CdGa₂PbAs₄ (I-42m, No. 121)
functional: DFT-LDA
mean atomic volume: 25.2 Å^3/atom

AgCu₈ (I4/mmm, No. 139)
functional: r2SCAN meta-GGA
mean atomic volume: 12.1 Å^3/atom

TiRhCuSn (F-43m, No. 216)
functional: TPSSh
mean atomic volume: 15.2 Å^3/atom

Heusler TiRu₂Sn (Fm-3m, No. 225)
functional: DFT-LDA
mean atomic volume: 14.7 Å^3/atom

InAl (C2/m)
functional: HISS+SOC
remark: doubtful: it relaxed to a cell whose proportions differ from the given one's by over 8%
mean atomic volume: 21.4 Å^3/atom

IrPdO₄ (Cmmm, No. 65), +1.5% (001) biaxial strain
functional: SevenNet-0 (machine-learned potential)
mean atomic volume: 11.4 Å^3/atom

Pb₄Se₃Te (R-3m, No. 166)
functional: HISS
mean atomic volume: 30.3 Å^3/atom

Y₂PtPd (Fm-3m, No. 225)
functional: r2SCAN meta-GGA
mean atomic volume: 21.2 Å^3/atom

PbHfO3 (R3c)
functional: PET-OMAD-S+D3(BJ) (machine-learned potential)
mean atomic volume: 13.6 Å^3/atom
experimental value: PbHfO3 (Pbam): volume 14.10 Å³/atom (100 K, diffraction)

bridgmanite (MgSiO3) (Pnma)
functional: PBEsol+D3(BJ)
mean atomic volume: 8.0 Å^3/atom
experimental value: volume 8.12 Å³/atom (diffraction)

Sc₄PAsBiSb (P2/m, No. 10)
functional: PET-OMat-S (machine-learned potential)
mean atomic volume: 22.8 Å^3/atom

Nb₅W₂ (R-3m, No. 166)
functional: r2SCAN meta-GGA
mean atomic volume: 17.3 Å^3/atom

wurtzite AlP (P63mc), at 3 GPa
functional: GFN1-xTB (tight binding)
mean atomic volume: 20.7 Å^3/atom

BaMg₂P₂O₈ (R-3, No. 148)
functional: DFT (PBEsol)
mean atomic volume: 12.0 Å^3/atom

2H-SnS₂
functional: r²SCAN+rVV10
mean atomic volume: 23.0 Å^3/atom

TaNb₂Sb₃ (Imm2, No. 44), external pressure of 6 GPa
functional: SG4
mean atomic volume: 19.8 Å^3/atom

BaMgSn (P4/nmm, No. 129)
functional: DFT (PBEsol)
mean atomic volume: 32.0 Å^3/atom

Zr₂Ti₂CN (Cmmm, No. 65)
functional: PET-MAD-S 1.6 (machine-learned potential)
mean atomic volume: 14.6 Å^3/atom

SrZnO₂ (P3₁21, No. 152)
functional: r²SCAN+D4
mean atomic volume: 15.1 Å^3/atom
experimental value: SrZnO2 (Pnma): volume 13.90 Å³/atom (diffraction)

SrZnPd₂Ga (I-4m2, No. 119)
functional: r²SCAN+rVV10
mean atomic volume: 19.9 Å^3/atom

WPt₂ (Immm, No. 71), +1% (001) biaxial strain
functional: EAM (force field)
mean atomic volume: 16.2 Å^3/atom

Ag2ZnSiO4 (Pc), -0.5% uniaxial strain along [001]
functional: PET-MAD-S 1.6 (machine-learned potential)
mean atomic volume: 13.0 Å^3/atom
experimental value: unstrained Ag2ZnSiO4 (Pc): volume 12.98 Å³/atom (diffraction)

Ag₂Cu (P4/nmm, No. 129)
functional: PET-MAD-S 1.6 (machine-learned potential)
mean atomic volume: 15.4 Å^3/atom

TiZrSnS₆ (Cm, No. 8), +0.8% (001) biaxial strain
functional: MACE-MPA-0+D3(BJ) (machine-learned potential)
mean atomic volume: 21.3 Å^3/atom